Calculated properties

compound & space group & case & theory & remark & result & experiment \\
\hline
GaAl$_2$N$_2$P & P2$_1$, monoclinic & +3% uniaxial strain along [100] & HSE06@PBE & - & calculated lowest direct band-gap energy E$_{dir}$ 3.491 eV & - \\
Ge$_5$Si$_7$ & Pmm2, orthorhombic & - & AM05 & doubtful & CBM effective mass 0.28 m_0 & - \\
LaYTa$_2$O$_8$ & P2, monoclinic & -0.5% uniaxial strain along [010] & DFT-PBE & - & a-axis lattice constant 5.249 Å; b 5.642 Å; c 5.433 Å; ρ$_{calc}$ 7.458 g/cm^3; nearest-neighbor distance averaged over all atoms 2.005 Å; shortest center-to-vertex distance in the La coordination polyhedron 2.404 Å & - \\
beta-CrPO4 & Cmcm & -1.5% biaxial strain in the (001) plane & PBE0 & not the ground state & magnetization M 0.5 μB per atom & - \\
Cr$_2$Se$_3$ (chromium(III) selenide) & R$\bar{3}$, rhombohedral & - & DFT (LDA) & - & largest on-site spin moment 2.314 μ_B & ordered moment 2.6 μB (for Cr, 6.5 K, quoted from the magnetic structure study of Adachi et al.) \\
GeSSe & P3m1, trigonal & - & DFT (LDA) & without LO-TO splitting & highest optical phonon frequency at Γ 352 cm⁻¹ & - \\
CaTiO$_2$S & P4/mmm, tetragonal & - & DFT-PBE & - & CBM effective mass 0.46 m_0 & - \\
In$_2$GaP$_3$ & Imm2, orthorhombic & - & vdW-DF2 & - & ΔH$_f$ -0.3 eV atom⁻¹ & - \\
Hf3Ru3As2P & P-6 & +1.5% biaxial strain in the (11-20) plane & DFT-PBEsol & - & mean density of states in a window of roughly ±0.2 eV centred on E$_F$ 0.551 states/eV per atom; strain-induced change in total energy 7.423 meV/atom; ⟨σ$_∥$⟩ (tension positive) 5.253 GPa & - \\
Mg3ZnO4 & Cmmm & - & DFT-PBE & - & static dielectric constant κ 14 & - \\
GeS (germanium monosulfide) & - & isolated sheet, on the lattice of GeSe & DFT-HSE06 & - & IP 5.7 eV & - \\
AgNO$_3$ (silver nitrate) & R$\bar{3}$c, rhombohedral & on the lattice of NaNO3 & DFT-PBEsol & - & nearest-neighbor distance averaged over all atoms 1.492 Å; average distance from the Ag site to its 6 nearest neighbors 2.391 Å & - \\
schuetteite (Hg$_3$SO$_6$) & P3$_1$21, trigonal & +1.2% biaxial strain in the (0001) plane & PET-OMat-S+D3(BJ) (machine-learned potential) & - & strain-induced change in total energy 2.085 meV/atom; ⟨σ$_∥$⟩ (tension positive) 1.807 GPa & - \\
Al$_2$AgCuCl$_8$ & P$\bar{4}$, tetragonal & - & PW91 & - & CBM effective mass 1.11 m_0 & - \\
MoTiLi$_2$O$_6$ & #146 & - & PET-OMAD-S (machine-learned potential) & - & atomic volume 10 Å3/atom & - \\
CrW$_2$CN$_2$ & Imm2, orthorhombic & - & DFT-PBEsol & not the ground state & mean density of states in a window of roughly ±0.2 eV centred on E$_F$ 0.477 states/eV per atom; spin polarization near the Fermi level 31.34 %; largest on-site spin moment 2.341 μ_B & - \\
Cd5Se4Te & I-4m2 & - & DFT-r2SCAN & - & atomic volume 30 Å3/atom & - \\
Ge$_3$SiO$_8$ & P2/m, monoclinic & - & PBE+D3(BJ) & - & CBM effective mass 0.28 m_0 & - \\
MgZn$_3$O$_4$ & I$\bar{4}$2m, tetragonal & - & DFT-PBEsol & without LO-TO splitting & highest optical phonon frequency at Γ 540 cm⁻¹ & - \\
Sb$_2$Te$_3$ (antimony telluride) & R$\bar{3}$m, rhombohedral & +2% biaxial strain in the (0001) plane & PBE+D3(BJ) & - & strain-induced change in total energy 5.278 meV/atom; ⟨σ$_∥$⟩ (tension positive) 1.326 GPa & - \\
CuAlSiSe$_4$ & Ama2, orthorhombic & - & PET-OMAD-S (machine-learned potential) & - & atomic volume 22 Å3/atom & - \\
Na3CuO3 & P42/mnm & -0.75% biaxial strain in the (110) plane & DFT (LDA) & doubtful & CBM effective mass 2.18 m_0 & - \\
NbTaSi2 & Immm & - & DFT-PBEsol & - & ρ$_{calc}$ 8.911 g/cm^3; nearest-neighbor distance averaged over all atoms 2.580 Å; a-axis lattice constant 3.535 Å; b 4.628 Å; c 7.519 Å; average distance from the Nb site to its 12 nearest neighbors 2.824 Å & - \\
TiTaC$_2$ & R3m, rhombohedral & -2% biaxial strain in the (0001) plane & DFT-PBE & - & atomic volume 13 Å3/atom & - \\
InGaS$_2$ & - & isolated sheet, -1.5% uniaxial strain in its plane, at right angles to a shortest lattice vector & DFT-PBE & doubtful & IP 6.1 eV & - \\
Al$_2$S$_3$ (aluminum sulfide) & R$\bar{3}$c, rhombohedral & -1.5% biaxial strain in the (0001) plane & PET-MAD-S 1.6 (machine-learned potential) & - & atomic volume 17 Å3/atom & - \\
Pt$_3$S$_2$Se$_4$ & C2/m, monoclinic & - & PBE+D3(BJ) & without LO-TO splitting & highest optical phonon frequency at Γ 309 cm⁻¹ & - \\
CrMn$_3$P$_4$O$_{16}$ & Pm, monoclinic & - & PBE+U & - & atomic volume 12 Å3/atom & - \\
Pt2Ni6GeSi7 & Pm & at 10 GPa & DFT-PBE & - & a-axis lattice constant 5.233 Å; b 3.378 Å; c 11.34 Å; ρ$_{calc}$ 8.379 g/cm^3; nearest-neighbor distance averaged over all atoms 2.294 Å; shortest center-to-vertex distance in the Ni coordination polyhedron 2.209 Å & - \\
LiNbO3-type magnesium metasilicate & - & +3% uniaxial strain along [0001] & DFT-PBE & - & average strain perpendicular to the loading direction -0.446 % & - \\
MgScAlO$_4$ & R3m, rhombohedral & -1.6% uniaxial strain along [11-20] & rigid-ion Morse (force field) & - & atomic volume 11 Å3/atom & - \\
WCrO$_4$ & P$\bar{4}$2$_1$m, tetragonal & +3% biaxial strain in the (110) plane, other dimensions held & DFT-r2SCAN & - & largest on-site spin moment 2.428 μ_B & - \\